We ran r2SCAN on tetragonal AgMn₄Nb₆Pd in I4/mmm and found that its density is 9.013 g cm⁻³, its mean NN distance is 2.665 angstrom, its unit-cell edge length a is 4.202 angstrom, its unit-cell parameter c is 20.69 angstrom, its mean separation ⟨d⟩ between palladium and its 12 closest neighbors is 2.955 angstrom and its mean separation ⟨d⟩ between silver and its 12 closest neighbors is 2.955 angstrom.

We ran r2SCAN on oP10-B₄Cr and found that its density is 4.324 g cm⁻³, its mean NN distance is 1.788 angstrom, its unit-cell edge length a is 4.711 angstrom, its lattice parameter b is 5.452 angstrom, its unit-cell parameter c is 2.848 angstrom and its mean separation ⟨d⟩ between chromium and its 12 closest neighbors is 2.169 angstrom. Experiment gives B4Cr (Pnnm) a density of 4.25 g/cm³ (theoretical density) and a = 4.747, b = 5.48, c = 2.868 Å (single crystal, single-crystal X-ray diffraction, on the paper's own axes).

When triclinic Co₃MnNi₃Pt₃W₂ in P1̄ is calculated with r2SCAN, the density is 14.66 g cm⁻³, the mean NN distance is 2.568 angstrom, the unit-cell edge length a is 5.184 angstrom, the lattice parameter b is 5.255 angstrom, the unit-cell parameter c is 6.438 angstrom and the mean separation ⟨d⟩ between manganese and its 12 closest neighbors is 2.642 angstrom.

We ran r2SCAN on trigonal AgH₆IrPb in P3m1 and found that its density is 8.336 g cm⁻³, its mean NN distance is 1.809 angstrom, its unit-cell edge length a is 4.999 angstrom, its unit-cell parameter c is 4.725 angstrom and its avg. NN distance at the Ag site (9 neighbors) is 2.433 angstrom.

When Na2BrCl in Cmmm is calculated with r2SCAN, the density is 2.007 g cm⁻³, the mean NN distance is 2.710 angstrom, the mean separation ⟨d⟩ between bromine and its 4 closest neighbors is 2.828 angstrom and the mean separation ⟨d⟩ between chlorine and its 4 closest neighbors is 2.683 angstrom.

We ran r²SCAN+rVV10 on trigonal HfPtS₆Zr in P3m1 and found that its density is 5.695 g cm⁻³, its mean NN distance is 2.498 angstrom, its unit-cell edge length a is 3.610 angstrom, its unit-cell parameter c is 16.97 angstrom and its avg. NN distance at the Zr site (6 neighbors) is 2.553 angstrom.

When cubic F₃KZn (biaxially strained by +3% in the (001) plane) is calculated with r2SCAN, the density is 3.882 g cm⁻³, the mean NN distance is 2.204 angstrom, the distance from zinc to the closest atom in its first coordination shell is 1.985 angstrom, the longest Zn bond length in the first coordination shell is 2.086 angstrom and the out-of-plane strain ε_⊥ for the (001) orientation is -1.998 %. Measurements on unstrained F3KZn (cubic perovskite, Pm-3m) find a density of 4.024 g/cm³ (295 K, X-ray density).

We ran r2SCAN on Ba4SeS5 in Cm and found that its density is 4.324 g cm⁻³, its mean NN distance is 2.755 angstrom, its unit-cell edge length a is 8.914 angstrom, its lattice parameter b is 8.298 angstrom, its unit-cell parameter c is 8.189 angstrom and its conventional unit cell angle β is 90.62 degrees.

When hexagonal O₂SSbZr₄ in P6̄m2 is calculated with r2SCAN, the density is 7.045 g cm⁻³, the mean NN distance is 2.429 angstrom, the unit-cell edge length a is 3.468 angstrom, the unit-cell parameter c is 12.47 angstrom and the avg. NN distance at the O site (6 neighbors) is 2.303 angstrom.

When cubic Pt₃V in Pm3̄m (-3% uniaxial strain parallel to [001]) is calculated with r2SCAN, the density is 17.99 g cm⁻³, the mean NN distance is 2.731 angstrom, the distance from vanadium to the closest atom in its first coordination shell is 2.731 angstrom, the longest V bond length in the first coordination shell is 2.787 angstrom and the average transverse strain is 1.109 %.

We ran r2SCAN on tetragonal Al₂SSn in I4̄2d and found that its density is 3.428 g cm⁻³, its mean NN distance is 2.484 angstrom, its unit-cell edge length a is 5.801 angstrom, its unit-cell parameter c is 11.79 angstrom and its avg. NN distance at the S site (4 neighbors) is 2.439 angstrom.

When Pb2Sn2HgTe5 in Cm is calculated with r2SCAN, the density is 7.335 g cm⁻³, the mean NN distance is 2.963 angstrom, the unit-cell edge length a is 8.017 angstrom, the lattice parameter b is 4.576 angstrom, the unit-cell parameter c is 18.41 angstrom and the conventional unit cell angle β is 92.67 degrees.

We ran r2SCAN on triclinic Ag₂BGaS₃Se in P1 and found that its density is 5.027 g cm⁻³, its mean NN distance is 2.154 angstrom, its unit-cell edge length a is 5.598 angstrom, its lattice parameter b is 5.771 angstrom, its unit-cell parameter c is 6.206 angstrom and its average distance from S to the nearest atom is 1.931 angstrom.

We ran r2SCAN on tetragonal Ba₂MnO₂Sb₂Zn₂ in I4/mmm and found that its density is 6.308 g cm⁻³, its mean NN distance is 2.549 angstrom, its unit-cell edge length a is 4.348 angstrom and its avg. NN distance at the Sb site (4 neighbors) is 2.716 angstrom.

We ran PBEsol on monoclinic HgK₂SSe₃Sn in Cm and found that its density is 4.571 g cm⁻³, its mean NN distance is 2.695 angstrom, its unit-cell edge length a is 8.054 angstrom, its lattice parameter b is 8.398 angstrom, its unit-cell parameter c is 7.430 angstrom and its conventional unit cell angle β is 105.5 degrees.

When trigonal AlBGa₂Sb₄ in P3m1 is calculated with r2SCAN, the density is 5.248 g cm⁻³, the mean NN distance is 2.519 angstrom, the unit-cell edge length a is 4.174 angstrom, the unit-cell parameter c is 13.93 angstrom and the d_avg (Sb site to first-shell neighbours) is 2.569 angstrom.

We ran r2SCAN on tetragonal AgPd₅Te in P4/mmm (remark: doubtful: two programs disagree under PBEsol) and found that its density is 10.61 g cm⁻³, its mean NN distance is 2.699 angstrom, its unit-cell parameter c is 7.386 angstrom and its avg. NN distance at the Te site (8 neighbors) is 2.650 angstrom.

We ran PBEsol on orthorhombic InMnSn in Pmmm and found that its density is 7.757 g cm⁻³, its mean NN distance is 2.721 angstrom, its unit-cell edge length a is 4.587 angstrom, its lattice parameter b is 4.594 angstrom, its unit-cell parameter c is 5.860 angstrom and its avg. NN distance at the Sn site (6 neighbors) is 2.792 angstrom.

When BaSrPdO2Se in I4/mmm is calculated with r2SCAN, the density is 6.079 g cm⁻³, the mean NN distance is 2.485 angstrom, the unit-cell edge length a is 5.776 angstrom, the unit-cell parameter c is 14.49 angstrom and the mean separation ⟨d⟩ between palladium and its 4 closest neighbors is 2.042 angstrom.

We ran r2SCAN on MoCrB2 in Amm2 and found that its density is 7.553 g cm⁻³, its mean NN distance is 2.021 angstrom, its unit-cell edge length a is 2.997 angstrom, its lattice parameter b is 3.040 angstrom, its unit-cell parameter c is 8.181 angstrom and its avg. NN distance at the Mo site (7 neighbors) is 2.290 angstrom.

We ran r2SCAN on PdNiBr6 in R-3 (remark: not the ground state) and found that its density is 5.372 g cm⁻³, its mean NN distance is 2.522 angstrom, its unit-cell edge length a is 6.347 angstrom, its unit-cell parameter c is 17.13 angstrom and its avg. NN distance at the Br site (2 neighbors) is 2.525 angstrom.

We ran r2SCAN on half-Heusler GePtTi in F4̄3m (biaxially strained by +3% in the (110) plane) and found that its density is 9.642 g cm⁻³, its mean NN distance is 2.580 angstrom, its distance from platinum to the closest atom in its first coordination shell is 2.579 angstrom, its longest Pt bond length in the first coordination shell is 2.632 angstrom and its out-of-plane strain ε_⊥ for the (110) orientation is -2.585 %.

When monoclinic Cl₂La₂OS₃Sr₂ in Pm is calculated with PBEsol, the density is 2.950 g cm⁻³, the mean NN distance is 2.656 angstrom, the unit-cell edge length a is 7.827 angstrom, the lattice parameter b is 4.274 angstrom, the unit-cell parameter c is 10.89 angstrom and the conventional unit cell angle β is 100.7 degrees.

We ran HSE06 on AgAlS2 in R-3m and found that its density is 4.179 g cm⁻³, its mean NN distance is 2.377 angstrom, its unit-cell edge length a is 3.541 angstrom, its unit-cell parameter c is 21.85 angstrom and its avg. NN distance at the S site (4 neighbors) is 2.398 angstrom. When AgAlS2 (chalcopyrite, I-42d) is measured, the density is 3.94 g/cm³.

When BaTiTa2O8 in P-3m1 is calculated with HSE06, the density is 5.489 g cm⁻³, the mean NN distance is 1.922 angstrom, the unit-cell edge length a is 5.767 angstrom, the unit-cell parameter c is 7.091 angstrom and the avg. NN distance at the Ta site (4 neighbors) is 1.842 angstrom.

When tetragonal Ag₂ScSr in P4/mmm is calculated with r2SCAN, the density is 5.977 g cm⁻³, the mean NN distance is 3.056 angstrom, the unit-cell edge length a is 3.593 angstrom, the unit-cell parameter c is 7.494 angstrom and the avg. NN distance at the Sc site (8 neighbors) is 2.940 angstrom.

We ran PBEsol on orthorhombic Ba₂Ge₆PdPt in Amm2 and found that its density is 7.952 g cm⁻³, its mean NN distance is 2.689 angstrom, its unit-cell edge length a is 6.417 angstrom, its lattice parameter b is 6.452 angstrom, its unit-cell parameter c is 10.21 angstrom and its avg. NN distance at the Ba site (17 neighbors) is 3.451 angstrom.

We ran PBEsol on tetragonal Ca₃RbSr₂ in P4/mmm and found that its density is 2.124 g cm⁻³, its mean NN distance is 4.014 angstrom, its unit-cell edge length a is 4.055 angstrom, its unit-cell parameter c is 18.11 angstrom and its avg. NN distance at the Rb site (14 neighbors) is 4.543 angstrom.

When cubic Mn₃O₄Zn in P4̄3m is calculated with r2SCAN (remark: not the ground state), the density is 4.690 g cm⁻³, the mean NN distance is 2.012 angstrom, the unit-cell edge length a is 4.705 angstrom, the mean separation ⟨d⟩ between zinc and its 4 closest neighbors is 1.987 angstrom and the mean separation ⟨d⟩ between manganese and its 4 closest neighbors is 2.055 angstrom.

When tetragonal AsGdO₄ in I4₁/amd is calculated with PBEsol, the density is 6.091 g cm⁻³, the mean NN distance is 1.803 angstrom, the unit-cell edge length a is 7.138 angstrom, the unit-cell parameter c is 6.338 angstrom and the avg. NN distance at the As site (4 neighbors) is 1.699 angstrom. Experiment gives it a = 7.133, c = 6.358 Å (zircon).

We ran HSE06 on orthorhombic HgMg₃SSe₃ in Amm2 and found that its density is 4.303 g cm⁻³, its mean NN distance is 2.528 angstrom, its unit-cell edge length a is 4.216 angstrom, its lattice parameter b is 8.389 angstrom, its unit-cell parameter c is 11.84 angstrom and its mean separation ⟨d⟩ between magnesium and its 4 closest neighbors is 2.553 angstrom.

When monoclinic Cs₅F₄I in C2/m is calculated with HSE06, the density is 4.066 g cm⁻³, the mean NN distance is 3.038 angstrom, the unit-cell edge length a is 14.24 angstrom, the lattice parameter b is 4.402 angstrom, the unit-cell parameter c is 12.47 angstrom and the conventional unit cell angle β is 115.0 degrees.